Simulation summary

Ba2Ga4Te5Se3 (space group Pm); PBEsol; volume: 31.8 Å³ per atom
Sc3Bi2S (space group C2/m); LDA; volume: 22.3 Å³ per atom
rhombohedral Ti2Nb3Fe (space group R-3m, rhombohedral); PET-OMat-S (machine-learned potential); volume: 17.3 Å³ per atom
trigonal Co2CdGe2 (space group P-3m1, trigonal); r2SCAN; volume: 14.8 Å³ per atom
tetragonal V2ZnCu (space group P4mm, tetragonal); r2SCAN; volume: 13.1 Å³ per atom
Tl2Pb2S3 (space group C2/m), -1% biaxial strain in the (001) plane; rVV10; volume: 28.9 Å³ per atom
orthorhombic ordered Mg0.8Zn0.2O (space group Immm, orthorhombic); r2SCAN; volume: 9.3 Å³ per atom
monoclinic PbBrI (space group P21/m, monoclinic), +1% biaxial strain in the (100) plane; r2SCAN+rVV10; volume: 39.9 Å³ per atom
trigonal Rh3Ag2Sb (space group P-3m1, trigonal); HSE12s+SOC; volume: 15.6 Å³ per atom
Sn2ZrTiS4Se4 (space group C2/m); rVV10; volume: 24.3 Å³ per atom
rhombohedral BaAu (space group R-3m, rhombohedral); LDA; volume: 37.7 Å³ per atom; vs lab value: BaAu (Pnma): volume = 32.83 Å³/atom (diffraction)
tetragonal ordered CdS0.4Se0.6 (space group I-4m2, tetragonal); r2SCAN; volume: 27.4 Å³ per atom
Pd3Sn (space group R-3m); PET-OMAD-S (machine-learned potential); volume: 15.7 Å³ per atom; vs lab value: Pd3Sn (Pm-3m): volume = 15.61 Å³/atom (diffraction)
orthorhombic TiTa2C2 (space group Immm, orthorhombic); r2SCAN+rVV10; volume: 12.6 Å³ per atom
orthorhombic ordered Hf0.5Zr0.5O2 (space group Cmmm, orthorhombic), at 3 GPa; LDA; volume: 12.2 Å³ per atom
Sn7Ge (space group Cm), at 2 GPa; PBEsol; volume: 31.9 Å³ per atom